First-principles data

TiPtGe (P4/nmm) by PET-OMAD-S (machine-learned potential) -> formation energy per atom -0.56 eV per atom
Cs₃Ag₂I (P4/mmm), under uniaxial strain of +1.5% in the [100] direction by DFT-HSE06 -> cell volume per atom 49.4 Å3/atom
MoNi₂Cu (P4/mmm) by DFT-r2SCAN -> density of states within about 0.2 eV of the Fermi energy 0.700 states/eV per atom, mean magnitude of the group velocity on the Fermi surface 3.835 10⁵ m/s
Au₂Al₂SeTe₃ (C2) by PBEsol+D3 (remark: doubtful: it includes the strain energy of another functional's geometry) -> formation energy per atom -0.24 eV per atom
Sc₃Al (Pm3̄m) by DFT (LDA) -> cell volume per atom 20.1 Å3/atom
Co₃Pt₂ (P3̄m1), under biaxial strain of +0.75% in the (0001) plane by DFT-PBEsol -> cell volume per atom 12.8 Å3/atom
Mn₂IrCo₂PdGa₂ (P4̄m2) by DFT-r2SCAN -> density of states within about 0.4 eV of the Fermi energy 0.415 states/eV per atom, spin polarization near the Fermi level 13.60 %, largest single-site spin moment (m_max) 3.568 μB
C₂₂H₁₂Se₄ (P1̄) by DD-RSH-CAM+SOC -> calculated direct gap Eg,dir 3.088 eV
W₃CrO₁₂ (Cm), external pressure of 15 GPa by rev-vdW-DF2 -> cell volume per atom 12.6 Å3/atom
Na₂SiSe₃ (Cmc2₁), under biaxial strain of +1% in the (001) plane by DFT-HSE06 -> cell volume per atom 28.3 Å3/atom
21R-SiC (R3m), at 4 GPa by EDIP (force field) -> cell volume per atom 10.2 Å3/atom; vs lab value: SiC (P3m1) at ambient pressure: volume = 10.34 Å³/atom (diffraction)
HfZrTiN₃ (Cm) by DFT-r2SCAN -> density of states within about 0.4 eV of the Fermi energy 0.344 states/eV per atom, relative energy E_rel (reference: P2/m ordering) -6.210 meV atom⁻¹
TaV₃O₈ (R3̄) by TM -> formation energy per atom -2.41 eV per atom
MnFe₃Ga₄ (P4/mmm), at the lattice parameters of MnFe₃Al₄ by DFT-HSE06 -> density of states within about 0.2 eV of the Fermi energy 0.308 states/eV per atom, spin polarization near the Fermi level -45.33 %, largest single-site spin moment (m_max) 3.812 μB
Fe3Mn2Ni (C2/m), at 9 GPa by DFT-PBEsol -> density of states within about 0.2 eV of the Fermi energy 1.066 states/eV per atom, spin polarization near the Fermi level 2.28 %, largest single-site spin moment (m_max) 0.808 μB
Pb2Nd2ZnW2O12 (R-3) by DFT-r2SCAN -> largest single-site spin moment (m_max) 2.670 μB